half-Heusler TbPtBi: theory against experiment

Lattice constant a: expt.: 6.665 Å (powder X-ray diffraction) | calculated: PBEsol 6.666 Å